Simulation summary

| formula | symmetry | system | functional | remark | result | measured |
|---|---|---|---|---|---|---|
| SbAs7 | Pm | +1.5% biaxial strain in the (100) plane | r2SCAN+rVV10 | doubtful | electronic density of states near the Fermi level (within about 0.2 eV) 0.084 states/eV per atom | - |
| 2H-LiNbS2 | - | -2.4% uniaxial strain along [11-20] | HSE | - | calculated bandgap energy 1.18 eV | - |
| FeMnSSe | R3m | - | vdW-DF | - | calculated bandgap energy 0.00 eV | - |
| CoNiSi2 | Pmn21 | - | GGA-PBEsol | - | atomic volume 11.6 Å^3/atom | - |
| Pb2GeSn | Pmm2 | - | GGA-PBEsol | - | electronic density of states near the Fermi level (within about 0.2 eV) 0.264 states/eV per atom | - |
| B1 carborundum | - | +3.6% uniaxial strain along [111] | GGA-PBE | doubtful | strain energy 21.12 meV/atom | - |
| gallium monoarsenide | - | -2% biaxial strain in the (110) plane | PBE+D3 | - | atomic volume 23.1 Å^3/atom | unstrained GaAs (F-43m): volume 22.59 Å³/atom (diffraction) |
| Cu4Al3GaO8 | P-3m1 | - | MACE-MPA-0 (machine-learned potential) | - | lowest optical-branch frequency at the BZ center (negative for an imaginary mode) 36.72 1/cm | - |
| Fe13Sn3 | Pm-3m | - | WC | - | electronic density of states near the Fermi level (within about 0.4 eV) 0.843 states/eV per atom; spin polarisation of the electronic states near the Fermi level -28.93 %; maximum local spin moment 2.641 μB | - |
| LaNi2Zn | P63/mmc | - | GGA-PBEsol | - | electronic density of states near the Fermi level (within about 0.4 eV) 0.625 states/eV per atom | - |
| Pt3PdSi4 | Pm | +2.4% biaxial strain in the (100) plane | GGA-PBE | - | atomic volume 15.9 Å^3/atom | - |
| hcp metallic silver | - | +0.5% uniaxial strain along [0001] | DFT-LDA | - | atomic volume 16.4 Å^3/atom | unstrained Ag (P63/mmc): volume 17.81 Å³/atom (diffraction) |
| Mg4SSeTe2 | P-42m | +0.5% biaxial strain in the (001) plane | MACE-MPA-0 (machine-learned potential) | - | strain energy 0.211 meV/atom; half-trace of the in-plane stress tensor (compression negative) 0.225 GPa | - |
| Au5Zn | R32 | - | PET-OMat-S (machine-learned potential) | - | atomic volume 17.5 Å^3/atom | - |
| BaCuPbO4 | I4mm | - | GGA-PBEsol | - | atomic volume 13.7 Å^3/atom | - |
| Pb2BiVO6 | Amm2 | - | SevenNet-0 (machine-learned potential) | without LO-TO splitting | highest phonon wavenumber at q = 0 (without LO–TO splitting) 801 1/cm | - |